Simulation summary

tetragonal TaNbO5 (No. 107) | DFT-PBEsol | lattice parameter a 5.238 Å | length of lattice vector c 9.599 Å | mass per unit volume 4.462 g/cm3 | ⟨dNN⟩ 1.903 Å
trigonal ordered Ga0.25Al0.75N (No. 156), biaxially strained by -1% in the (0001) plane | DFT-PBEsol | lattice parameter a 3.098 Å | length of lattice vector c 10.14 Å | mass per unit volume 4.073 g/cm3 | ⟨dNN⟩ 1.892 Å | shortest Al–X distance (X in the first shell) 1.885 Å | longest Al bond length in the first coordination shell 1.898 Å
TaMn6Al3As3 (P-6m2), -2.4% biaxial strain in the (0001) plane | DFT-PBEsol | lattice parameter a 4.839 Å | length of lattice vector c 8.300 Å | mass per unit volume 8.052 g/cm3 | ⟨dNN⟩ 2.478 Å | shortest Ta–X distance (X in the first shell) 2.695 Å | longest Ta bond length in the first coordination shell 3.154 Å
orthorhombic NiCoPt2 (No. 65), biaxially strained by -1% in the (010) plane | DFT-PBEsol | lattice parameter a 5.291 Å | length of lattice vector b 7.309 Å | length of lattice vector c 2.644 Å | mass per unit volume 16.49 g/cm3 | ⟨dNN⟩ 2.615 Å | shortest Ni–X distance (X in the first shell) 2.615 Å
monoclinic CoMnP2O8 (No. 11) | PBE+U | lattice parameter a 4.861 Å | length of lattice vector b 5.978 Å | length of lattice vector c 9.752 Å | lattice parameter β (conventional cell) 90.40 °
hexagonal LiZn3B (No. 191), pressurized to 3 GPa | DFT-PBE | lattice parameter a 5.205 Å | length of lattice vector c 5.687 Å | mass per unit volume 5.323 g/cm3 | ⟨dNN⟩ 2.312 Å | shortest Li–X distance (X in the first shell) 2.844 Å | longest Li bond length in the first coordination shell 3.043 Å
hexagonal Mn3Sn (No. 194) | DFT-PBE | lattice parameter a 5.446 Å | length of lattice vector c 4.314 Å | mass per unit volume 8.498 g/cm3 | ⟨dNN⟩ 2.531 Å; vs observed: a = 5.665, c = 4.533 Å (Ni3Sn (D0_19) type, Mn-saturated at 490-640 C, X-ray diffraction)
orthorhombic ordered Si0.5Ge0.5 (No. 51), biaxially strained by -2% in the (100) plane | DFT-PBEsol | lattice parameter a 3.960 Å | length of lattice vector b 3.845 Å | length of lattice vector c 5.420 Å | mass per unit volume 4.053 g/cm3 | ⟨dNN⟩ 2.359 Å | shortest Ge–X distance (X in the first shell) 2.364 Å
GaB5N6 (P-62m), -1.6% biaxial strain in the (11-20) plane | r2SCAN+D3(BJ) | lattice parameter a 4.484 Å | length of lattice vector c 6.348 Å | mass per unit volume 3.090 g/cm3 | ⟨dNN⟩ 1.474 Å | shortest Ga–X distance (X in the first shell) 1.747 Å | longest Ga bond length in the first coordination shell 1.749 Å
rhombohedral SnZrS2 (No. 166), pressurized to 1 GPa | DFT-PBEsol | lattice parameter a 3.446 Å | length of lattice vector c 24.61 Å | mass per unit volume 5.396 g/cm3 | ⟨dNN⟩ 2.713 Å | shortest S–X distance (X in the first shell) 2.551 Å | longest S bond length in the first coordination shell 2.551 Å
orthorhombic EuClI (No. 62) | PBE+U | lattice parameter a 8.316 Å | length of lattice vector b 4.741 Å | length of lattice vector c 9.578 Å
monoclinic PdPtGeSi (No. 6), biaxially strained by +0.5% in the (001) plane | DFT-PBEsol | lattice parameter a 5.718 Å | length of lattice vector b 3.582 Å | length of lattice vector c 6.041 Å | mass per unit volume 10.80 g/cm3 | ⟨dNN⟩ 2.463 Å | shortest Si–X distance (X in the first shell) 2.410 Å
Na2NiO2F (P-3m1) | PBE+U | lattice parameter a 3.062 Å | length of lattice vector c 16.22 Å
orthorhombic Ge2CSe6 (No. 21), pressurized to 3 GPa | DFT-PBE | lattice parameter a 6.151 Å | length of lattice vector b 12.12 Å | length of lattice vector c 6.880 Å | mass per unit volume 4.086 g/cm3 | ⟨dNN⟩ 2.167 Å | shortest C–X distance (X in the first shell) 1.992 Å
trigonal InGa2Sb2As (No. 156), biaxially strained by +1% in the (11-20) plane | DFT-PBEsol | lattice parameter a 4.341 Å | length of lattice vector c 10.74 Å | mass per unit volume 5.475 g/cm3 | ⟨dNN⟩ 2.627 Å | shortest In–X distance (X in the first shell) 2.644 Å | longest In bond length in the first coordination shell 2.752 Å
BiSbSe3 (R3m), -0.5% uniaxial strain along [11-20] | PBE+D3(BJ) | lattice parameter a 4.084 Å | length of lattice vector c 28.29 Å | mass per unit volume 6.944 g/cm3 | ⟨dNN⟩ 2.862 Å | shortest Se–X distance (X in the first shell) 2.807 Å | longest Se bond length in the first coordination shell 3.057 Å
wurtzite ZnO, +2.4% axial strain in the [0001] direction | DFT-PBE | lattice parameter a 3.263 Å | length of lattice vector c 5.433 Å | mass per unit volume 5.394 g/cm3 | ⟨dNN⟩ 2.008 Å | shortest O–X distance (X in the first shell) 2.008 Å | longest O bond length in the first coordination shell 2.022 Å; vs observed: unstrained ZnO (wurtzite, P63mc): a = 3.251, c = 5.209 Å (ceramic, synchrotron powder XRD); unstrained ZnO (zincite, P63mc): density 5.606 g/cm³
trigonal Sc2GeSb2Se7 (No. 164), biaxially strained by -0.75% in the (0001) plane | rev-vdW-DF2 | lattice parameter a 3.925 Å | length of lattice vector c 22.55 Å | mass per unit volume 5.293 g/cm3 | ⟨dNN⟩ 2.754 Å | shortest Sc–X distance (X in the first shell) 2.621 Å | longest Sc bond length in the first coordination shell 2.871 Å
hexagonal MoSeTe (No. 187), biaxially strained by -1.5% in the (0001) plane | r2SCAN+D3(BJ) | lattice parameter a 3.362 Å | length of lattice vector c 13.66 Å | mass per unit volume 7.511 g/cm3 | ⟨dNN⟩ 2.614 Å | shortest Te–X distance (X in the first shell) 2.690 Å | longest Te bond length in the first coordination shell 2.690 Å
monoclinic Ge2Si5 (No. 8), pressurized to 3 GPa | DFT-PBEsol | lattice parameter a 16.77 Å | length of lattice vector b 3.859 Å | length of lattice vector c 9.425 Å | mass per unit volume 3.354 g/cm3 | ⟨dNN⟩ 2.341 Å | shortest Si–X distance (X in the first shell) 2.323 Å
hexagonal NbVN2 (No. 187) | DFT (r2SCAN) | lattice parameter a 2.857 Å | length of lattice vector c 5.519 Å | mass per unit volume 7.316 g/cm3 | ⟨dNN⟩ 2.124 Å
cubic TlCl (No. 216) | DFT-PBE | lattice parameter a 7.198 Å | mass per unit volume 4.272 g/cm3 | ⟨dNN⟩ 3.117 Å; vs observed: TlCl (Pm-3m): density 7004 kg/m³, or 7.004 g/cm³ (303 K)
TaRuIrCo (Pmmm) | DFT (r2SCAN) | lattice parameter a 3.768 Å | length of lattice vector b 3.803 Å | length of lattice vector c 3.854 Å | mass per unit volume 16.03 g/cm3 | ⟨dNN⟩ 2.677 Å | shortest Ru–X distance (X in the first shell) 2.677 Å
rhombohedral VNbCB (No. 160) | DFT-PBE | lattice parameter a 3.110 Å | length of lattice vector c 15.19 Å | mass per unit volume 6.525 g/cm3 | ⟨dNN⟩ 2.163 Å | shortest C–X distance (X in the first shell) 2.134 Å | longest C bond length in the first coordination shell 2.216 Å